Computed values

crystal	symmetry	system	functional	remark	result	observed
GeNi₃Si₄	R3, No. 146	-	DFT-PBE	-	crystallographic density Dx 5.732 g/cm^3; average nearest-neighbor distance 2.418 Å; lattice parameter a 6.153 Å; unit cell dimension c 9.569 Å; mean distance between the germanium site and the 13 closest atoms 2.789 Å	-
LuTaO₄	Cmmm, No. 65	-	DFT-r2SCAN	-	crystallographic density Dx 9.028 g/cm^3; average nearest-neighbor distance 2.019 Å; lattice parameter a 6.858 Å; lattice parameter b 7.042 Å; unit cell dimension c 3.198 Å; mean distance between the lutetium site and the 6 closest atoms 2.203 Å	LuTaO4 (phase not stated): density = 9.75 g/cm³
PbZrO₃	P4mm, No. 99	-	DFT-r2SCAN	doubtful	crystallographic density Dx 7.862 g/cm^3; unit cell dimension c 4.281 Å	PbZrO3 (Pbam): density = 8.3 g/cm³
Ga₂NAs	P-4m2, No. 115	-	DFT-PBE	-	crystallographic density Dx 5.534 g/cm^3; average nearest-neighbor distance 2.166 Å; lattice parameter a 3.642 Å; unit cell dimension c 5.165 Å; mean distance between the gallium site and the 2 closest atoms 2.089 Å	-
Ir₂Cu	I4/mcm, No. 140	-	DFT-PBEsol	-	crystallographic density Dx 18.43 g/cm^3; average nearest-neighbor distance 2.394 Å; lattice parameter a 6.117 Å; unit cell dimension c 4.316 Å; mean distance between the iridium site and the 15 closest atoms 2.861 Å	-
Ga2AlN2Sb	P3m1	-	DFT-PBE	-	crystallographic density Dx 5.183 g/cm^3; average nearest-neighbor distance 2.075 Å; lattice parameter a 3.158 Å; unit cell dimension c 11.73 Å; mean distance between the nitrogen site and the 4 closest atoms 1.943 Å	-
CrSnF6	R-3	-	DFT-PBEsol	-	crystallographic density Dx 3.940 g/cm^3; average nearest-neighbor distance 1.959 Å; lattice parameter a 5.452 Å; unit cell dimension c 13.98 Å; mean distance between the chromium site and the 6 closest atoms 1.941 Å	-
NbMoS₂Se₂	P-6m2, No. 187	-	r2SCAN+D3(BJ)	-	crystallographic density Dx 5.725 g/cm^3; average nearest-neighbor distance 2.497 Å; lattice parameter a 3.318 Å; unit cell dimension c 12.50 Å; mean distance between the molybdenum site and the 6 closest atoms 2.528 Å	-
RuGe	Pm-3m, No. 221	-1.2% strain applied along the [001] axis	DFT-PBEsol	-	crystallographic density Dx 10.76 g/cm^3; average nearest-neighbor distance 2.592 Å; minimum first-shell coordination distance d_min of Ge 2.592 Å; distance from Ge to its farthest first-shell neighbor 2.592 Å; average Poisson strain 0.295 %	-
Pd₃Au₃Sn₂	Amm2, No. 38	-	DFT-PBEsol	-	crystallographic density Dx 14.03 g/cm^3; average nearest-neighbor distance 2.807 Å; lattice parameter a 4.682 Å; lattice parameter b 5.905 Å; mean radius of the first coordination shell around the palladium site 2.857 Å	-
AlGa₃N₄	Pmm2, No. 25	-	PBE+D3(BJ)	-	crystallographic density Dx 3.988 g/cm^3; average nearest-neighbor distance 1.828 Å; lattice parameter a 3.165 Å; lattice parameter b 6.943 Å; unit cell dimension c 5.537 Å; mean distance between the gallium site and the 3 closest atoms 1.844 Å	-
Ba₂PbTiO₆	Fm-3m, No. 225	-	DFT-PBE	-	crystallographic density Dx 7.153 g/cm^3; average nearest-neighbor distance 2.197 Å; lattice parameter a 8.344 Å; mean distance between the lead site and the 6 closest atoms 2.190 Å	-
Sc₂CoSiN₄	P-6m2, No. 187	-	DFT-PBE	-	crystallographic density Dx 4.159 g/cm^3; average nearest-neighbor distance 1.939 Å; lattice parameter a 3.269 Å; unit cell dimension c 10.05 Å; mean distance between the cobalt site and the 3 closest atoms 1.887 Å	-
Ba₂ZrTiO₆	Fm-3m, No. 225	+1% biaxial strain parallel to (001)	DFT-PBEsol	-	crystallographic density Dx 6.176 g/cm^3; average nearest-neighbor distance 2.175 Å; minimum first-shell coordination distance d_min of Ti 1.962 Å; distance from Ti to its farthest first-shell neighbor 2.000 Å; out-of-plane strain normal to (001) -0.587 %	-
rutile GeO2	P42/mnm	-	DFT-PBEsol	-	crystallographic density Dx 6.136 g/cm^3; average nearest-neighbor distance 1.885 Å; lattice parameter a 4.430 Å; unit cell dimension c 2.886 Å; shortest interatomic distance involving Ge 1.885 Å	density = 6.239 g/cm³ (α, tetragonal, 293 K), a = 4.396 Å (298 K, X-ray powder diffraction)
Pb₂ScNbO₆	Amm2, No. 38	-	DFT-PBEsol	-	crystallographic density Dx 7.884 g/cm^3; average nearest-neighbor distance 2.033 Å; lattice parameter a 8.031 Å; lattice parameter b 5.782 Å; unit cell dimension c 5.880 Å; mean distance between the scandium site and the 6 closest atoms 2.088 Å	-
Co₂PtNi₉	P4/mmm, No. 123	-	DFT-PBE	-	crystallographic density Dx 10.27 g/cm^3; average nearest-neighbor distance 2.479 Å; lattice parameter a 3.575 Å; unit cell dimension c 10.64 Å; mean distance between the cobalt site and the 12 closest atoms 2.495 Å	-
Heusler MnCo2Ga	Fm-3m	-	DFT-PBE	-	crystallographic density Dx 8.626 g/cm^3; average nearest-neighbor distance 2.475 Å; lattice parameter a 5.716 Å; mean distance between the gallium site and the 8 closest atoms 2.475 Å	a = 5.767 Å
fluorite-type PtGa2	Fm-3m	-	DFT-r2SCAN	-	crystallographic density Dx 10.63 g/cm^3; average nearest-neighbor distance 2.570 Å; lattice parameter a 5.934 Å; mean distance between the gallium site and the 4 closest atoms 2.570 Å	a = 5.923 Å (cubic)
K₄TeO₅	P-1, No. 2	-	DFT-PBEsol	-	crystallographic density Dx 3.623 g/cm^3; average nearest-neighbor distance 2.218 Å; lattice parameter a 6.388 Å; lattice parameter b 6.396 Å; unit cell dimension c 9.320 Å; mean radius of the first coordination shell around the potassium site 2.744 Å	-
NiCuAl2	P4/mmm	-	DFT-PBEsol	-	crystallographic density Dx 5.977 g/cm^3; average nearest-neighbor distance 2.514 Å; lattice parameter a 4.103 Å; unit cell dimension c 2.908 Å; mean distance between the nickel site and the 8 closest atoms 2.514 Å	-
CuGaSe2	P3m1	-	DFT-PBEsol	-	crystallographic density Dx 5.547 g/cm^3; average nearest-neighbor distance 2.372 Å; lattice parameter a 3.950 Å; unit cell dimension c 6.452 Å; mean distance between the selenium site and the 4 closest atoms 2.428 Å	CuGaSe2 (chalcopyrite, I-42d): density = 5.56 g/cm³
A15 Nb3Ga	Pm-3n	-	DFT-PBEsol	-	crystallographic density Dx 8.633 g/cm^3; average nearest-neighbor distance 2.634 Å; lattice parameter a 5.118 Å; mean distance between the gallium site and the 12 closest atoms 2.861 Å	a = 5.172 Å (A15)
BaSrMn2O6	Fm-3m	-	DFT-PBEsol	not the ground state	crystallographic density Dx 6.345 g/cm^3; average nearest-neighbor distance 2.076 Å; lattice parameter a 7.669 Å; mean distance between the manganese site and the 6 closest atoms 1.917 Å	-
Sn₃As₂	Pn-3m, No. 224	-	DFT-PBEsol	-	crystallographic density Dx 5.637 g/cm^3; average nearest-neighbor distance 2.893 Å; lattice parameter a 6.680 Å; mean distance between the tin site and the 4 closest atoms 2.893 Å	-
ScAlN₂	R-3m, No. 166	-	DFT-PBEsol	-	crystallographic density Dx 4.263 g/cm^3; average nearest-neighbor distance 2.120 Å; lattice parameter a 3.022 Å; unit cell dimension c 29.53 Å; mean distance between the aluminum site and the 6 closest atoms 2.086 Å	-
CuCoS₂	P-6m2, No. 187	-	PBE+D3(BJ)	-	crystallographic density Dx 4.910 g/cm^3; average nearest-neighbor distance 2.153 Å; lattice parameter a 3.679 Å; unit cell dimension c 16.15 Å; mean distance between the cobalt site and the 3 closest atoms 2.192 Å	-
As₃Ga₂AlN₆	Cm, No. 8	-	DFT-PBEsol	-	crystallographic density Dx 4.925 g/cm^3; average nearest-neighbor distance 1.884 Å; lattice parameter a 12.45 Å; lattice parameter b 3.106 Å; unit cell dimension c 8.302 Å; conventional-cell β 93.36 degrees	-
Sn₄CdS₃Te₂	R3m, No. 160	-	DFT-PBE	-	crystallographic density Dx 5.734 g/cm^3; average nearest-neighbor distance 2.919 Å; lattice parameter a 4.250 Å; unit cell dimension c 52.13 Å; mean distance between the cadmium site and the 6 closest atoms 2.859 Å	-
Ni₂AuSn	F-43m, No. 216	-	DFT-PBE	-	crystallographic density Dx 11.76 g/cm^3; average nearest-neighbor distance 2.708 Å; lattice parameter a 6.253 Å; mean distance between the gold site and the 8 closest atoms 2.708 Å	-
4H-ZnS	P6₃mc, No. 186	starting from P63mc structure 2	DFT-PBEsol	-	crystallographic density Dx 4.216 g/cm^3; average nearest-neighbor distance 2.318 Å; lattice parameter a 3.783 Å; unit cell dimension c 12.38 Å; shortest interatomic distance involving Zn 2.317 Å	a = 3.81, c = 12.46 Å (4H); ZnS (wurtzite, P63mc): density = 4.087 g/cm³ (298 K, artificial, 0.15% Fe total impurity)
HfZrGe₂O₈	I-4m2, No. 119	-	DFT-PBE	-	crystallographic density Dx 6.279 g/cm^3; average nearest-neighbor distance 1.826 Å; lattice parameter a 6.744 Å; unit cell dimension c 6.314 Å; mean distance between the germanium site and the 4 closest atoms 1.764 Å	-